Simulation summary

Calculations on cubic CaMoO₃ with PET-MAD-S 1.6 (machine-learned potential) yield a bulk modulus of 190 GPa.
Experimentally, GeSb4Te7 (amorphous) has an optical gap of 0.5 eV (film, optical transmission). Calculations on hexagonal GeSb₄Te₇ (P3̄m1) with HSE06@PBE (remark: doubtful: the step to a band edge, which was taken from another method's bands, may not hold here) yield a calculated band gap of 0.3 eV.
Experiment gives LaS (Fm-3m) a bulk modulus of 89 GPa. Calculations on rock-salt LaS with DFT (PBE) yield a bulk modulus of 81 GPa.
With PET-OMat-S (machine-learned potential), we obtain for rhombohedral Sn₂SeTe (R3̄m) a bulk modulus of 43 GPa.
With DFT (PBE), we obtain for orthorhombic Na₂TaNbO₆ (Amm2) (+0.8% strain applied along the [010] axis) a volume of 13 Å³ per atom.
With PET-MAD-S 1.6+D3(BJ) (machine-learned potential), we obtain for Al8Te2Se3S3 (P3m1) an elastic constant C44 of 5.30 GPa and a Poisson's ratio (Hill average) of 0.297.
In experiments on unstrained InGaP2 (alloy, F-43m), the band gap is 1.9 eV (295 K). Calculations on InGaP2 (P3m1) (+1.2% biaxial strain in the (0001) plane) with r2SCAN meta-GGA yield a calculated band gap of 0.9 eV.
With DFT (PBEsol), we obtain for rhombohedral Sc₄InN₅ (R3̄m) a hole mass (harmonic mean over directions) of 0.389 m_e, a shear modulus (Hill average) of 139.5 GPa, a Young's modulus (Hill average) of 341.7 GPa, an elastic constant C11 of 416.6 GPa and an elastic constant C12 of 109.3 GPa.
Calculations on spinel MgGa₂O₄ (Fd3̄m) with DFT (PBE) yield a mean electron effective mass of 0.27 electron masses.
With r2SCAN+SOC, we obtain for rhombohedral Sc₂PbHfO₆ (R3̄) (3 GPa) a hole mass (harmonic mean over directions) of 2.294 m_e.
Calculations on monoclinic PbMg₅S₃Se₃ (Cm) with PET-MAD-S 1.6+D3(BJ) (machine-learned potential) yield a lowest optical phonon at the zone centre (negative if imaginary) of 32.42 cm⁻¹.
With r2SCAN+D3(BJ), we obtain for trigonal Cd₂ZnCl₆ (P3̄m1) (+3% strain applied along the [112̄0] axis) a mean electron effective mass of 0.38 electron masses.